DFT results

formula  symmetry  case  method  calculated energy gap [eV]  experimental value
AlHf  -  film with its surfaces parallel to the (112̄0) planes, ~8 Å thick, outermost Al replaced by Lu  r2SCAN  0.0  -
3R-molybdenum(IV) selenide  R3m  free-standing 2D crystal, layer count 2  HSEsol  1.6  MoSe2 (3-layer polytype, R3m): optical gap = 1.51 eV (nanostructure, 2 layers, photoluminescence)